First-principles data

Within HSE06+D3, C₆H₁₄N₄O₄S₂ in P1̄, No. 2 (at 2 GPa) is found to have a lattice constant a of 5.607 Å, a lattice constant b of 7.056 Å, a lattice constant c of 8.246 Å, a density of 1.665 g/cm³, a mean distance to the nearest neighbour of 1.144 Å and a shortest distance from O to its first shell of neighbours of 1.212 Å. In experiments on C6H14N4O4S2 (P-1), a = 6.03, b = 7.511, c = 8.414 Å (single crystal, 100 K, single-crystal X-ray diffraction, on the paper's own axes).
Within r2SCAN+D3(BJ), NbPt₂SSe₅ in P3m1, No. 156 is found to have a lattice constant a of 3.616 Å, a lattice constant c of 17.04 Å, a density of 7.835 g/cm³, a mean distance to the nearest neighbour of 2.517 Å, a shortest distance from S to its first shell of neighbours of 2.414 Å and a longest distance from S to its first shell of neighbours of 2.414 Å.
Ba₂In₅Al₃ in P4̄m2, No. 115 was studied in r²SCAN, where its lattice constant a equals 4.840 Å, its lattice constant c equals 11.74 Å, its density equals 5.612 g/cm³, its mean distance to the nearest neighbour equals 2.984 Å, its shortest distance from Al to its first shell of neighbours equals 2.734 Å and its longest distance from Al to its first shell of neighbours equals 2.804 Å.
Hf8NiPd in P4/mmm (-2% uniaxial strain along [110]) was studied in r²SCAN, where its lattice constant a equals 3.153 Å, its lattice constant c equals 20.09 Å, its density equals 13.25 g/cm³, its mean distance to the nearest neighbour equals 2.901 Å, its shortest distance from Hf to its first shell of neighbours equals 2.726 Å and its longest distance from Hf to its first shell of neighbours equals 3.630 Å.
Br₃F in Cmc2₁, No. 36 was studied in HSE06+D3, where its lattice constant a equals 7.481 Å, its lattice constant b equals 8.599 Å, its lattice constant c equals 7.808 Å, its density equals 3.422 g/cm³, its mean distance to the nearest neighbour equals 2.083 Å and its shortest distance from Br to its first shell of neighbours equals 1.839 Å.
ScHf₂TaC₄ in P2/m, No. 10 was studied in r²SCAN, where its lattice constant a equals 5.600 Å, its lattice constant b equals 3.244 Å, its lattice constant c equals 5.624 Å, its density equals 10.86 g/cm³, its mean distance to the nearest neighbour equals 2.271 Å and its β of the conventional cell equals 109.2 °.
C₁₀H₈I₂N₂Pt in C2/c, No. 15 was studied in HSE06+D3, where its lattice constant a equals 17.51 Å, its lattice constant b equals 9.847 Å, its lattice constant c equals 7.654 Å, its density equals 3.293 g/cm³, its mean distance to the nearest neighbour equals 1.301 Å and its β of the conventional cell equals 112.4 °.
Within r2SCAN+D3(BJ), W₂VSnS₈ in Imm2, No. 44 (-0.75% biaxial strain in the (010) plane) is found to have a lattice constant a of 3.242 Å, a lattice constant b of 24.55 Å, a lattice constant c of 5.655 Å, a density of 5.858 g/cm³, a mean distance to the nearest neighbour of 2.412 Å and a shortest distance from S to its first shell of neighbours of 2.373 Å.
Within HSE06, Al₇Sb₅As₂ in R3m, No. 160 (at 1.5 GPa) is found to have a lattice constant a of 4.230 Å, a lattice constant c of 72.65 Å, a density of 4.192 g/cm³, a mean distance to the nearest neighbour of 2.563 Å, a shortest distance from Sb to its first shell of neighbours of 2.615 Å and a longest distance from Sb to its first shell of neighbours of 2.646 Å.
Within r²SCAN, WNi₂Si₂ in I4/mmm, No. 139 is found to have a lattice constant a of 3.452 Å, a lattice constant c of 10.28 Å, a density of 9.688 g/cm³ and a mean distance to the nearest neighbour of 2.325 Å.
Within PBEsol, Co2AgAl4 in R-3m (spins ferromagnetic) is found to have a lattice constant a of 2.782 Å, a lattice constant c of 43.09 Å, a density of 5.757 g/cm³ and a mean distance to the nearest neighbour of 2.478 Å.
TaRuCoGa in F-43m (+2% biaxial strain in the (111) plane) was studied in PBEsol, where its lattice constant a equals 6.075 Å, its density equals 12.17 g/cm³, its mean distance to the nearest neighbour equals 2.559 Å, its shortest distance from Co to its first shell of neighbours equals 2.543 Å, its longest distance from Co to its first shell of neighbours equals 2.659 Å and its strain normal to the (111) plane equals -1.532 %.
Within r²SCAN, HfTa2NbC3 in R3m is found to have a lattice constant a of 3.156 Å, a lattice constant c of 31.07 Å, a density of 12.44 g/cm³ and a mean distance to the nearest neighbour of 2.216 Å.
Within PBEsol, NpBr₃ in P6₃/m, No. 176 is found to have a lattice constant a of 7.788 Å, a lattice constant c of 4.352 Å, a density of 6.928 g/cm³ and a mean distance to the nearest neighbour of 3.003 Å. In the lab, it shows a = 7.917, c = 4.382 Å (diffraction) and a density of 6.62 g/cm³ (α, hexagonal).
Cd2Hg2Te3S in P1 (-3% uniaxial strain along [001]) was studied in HSE06, where its lattice constant a equals 6.473 Å, its lattice constant b equals 6.215 Å, its lattice constant c equals 7.865 Å, its density equals 6.643 g/cm³, its mean distance to the nearest neighbour equals 2.673 Å and its shortest distance from Te to its first shell of neighbours equals 2.805 Å.
Ti₂V₂C₃ in R3m, No. 160 (+1% biaxial strain in the (0001) plane) was studied in r²SCAN, where its lattice constant a equals 3.040 Å, its lattice constant c equals 28.32 Å, its density equals 5.136 g/cm³, its mean distance to the nearest neighbour equals 2.059 Å, its shortest distance from Ti to its first shell of neighbours equals 2.072 Å and its longest distance from Ti to its first shell of neighbours equals 2.259 Å.
Within r²SCAN, Pb₂Cd₃SeTe₄ in I4mm, No. 107 (at 4.5 GPa) is found to have a lattice constant a of 4.309 Å, a lattice constant c of 29.83 Å, a density of 8.041 g/cm³, a mean distance to the nearest neighbour of 2.905 Å, a shortest distance from Te to its first shell of neighbours of 2.828 Å and a longest distance from Te to its first shell of neighbours of 3.152 Å.
Within r2SCAN+rVV10, HfWSe₄ in P2/m, No. 10 is found to have a lattice constant a of 6.128 Å, a lattice constant b of 3.529 Å, a lattice constant c of 6.230 Å, a density of 8.360 g/cm³, a mean distance to the nearest neighbour of 2.580 Å and a β of the conventional cell of 90.12 °.
Ir₂SnPb₇ in Cm, No. 8 (+0.5% biaxial strain in the (001) plane) was studied in r²SCAN, where its lattice constant a equals 9.455 Å, its lattice constant b equals 9.406 Å, its lattice constant c equals 5.970 Å, its density equals 12.22 g/cm³, its mean distance to the nearest neighbour equals 2.842 Å and its shortest distance from Sn to its first shell of neighbours equals 2.719 Å.
Bi₂O₂Te in I4/mmm, No. 139 was studied in PBEsol, where its lattice constant a equals 3.968 Å, its lattice constant c equals 12.62 Å, its density equals 9.652 g/cm³ and its mean distance to the nearest neighbour equals 2.548 Å. Measurements on it find a = 3.98, c = 12.7 Å (tetragonal layered).
Within r²SCAN, Mn₃N in P6₃22, No. 182 is found to have a lattice constant a of 4.857 Å, a lattice constant c of 4.520 Å, a density of 6.433 g/cm³, a mean distance to the nearest neighbour of 1.964 Å, a shortest distance from N to its first shell of neighbours of 1.964 Å and a longest distance from N to its first shell of neighbours of 1.964 Å.
Within r²SCAN, α-Ga₄GeO₈ (+1.5% uniaxial strain along [010]) is found to have a lattice constant a of 12.16 Å, a lattice constant b of 3.057 Å, a lattice constant c of 9.382 Å, a density of 5.574 g/cm³, a mean distance to the nearest neighbour of 1.858 Å and a shortest distance from O to its first shell of neighbours of 1.833 Å. In the lab, Ga4GeO8 (C2/m) shows a = 12.169, b = 3.005, c = 9.414 Å (diffraction, on the paper's own axes).
H-type La₂Si₂O₇ was studied in r²SCAN, where its lattice constant a equals 6.820 Å, its lattice constant b equals 6.875 Å, its lattice constant c equals 12.52 Å, its density equals 5.090 g/cm³, its mean distance to the nearest neighbour equals 1.765 Å and its shortest distance from O to its first shell of neighbours equals 1.599 Å. Experimentally, it has a = 6.811, b = 6.866, c = 12.502 Å (single crystal, single-crystal diffraction, on the paper's own axes). Experimentally, La2Si2O7 (monoclinic, P21/c) has a density of 4.85 g/cm³.
Within HSE06+D3, Cl in C2/m, No. 12 (remark: doubtful: two programs disagree under rev-vdW-DF2) is found to have a lattice constant a of 7.226 Å.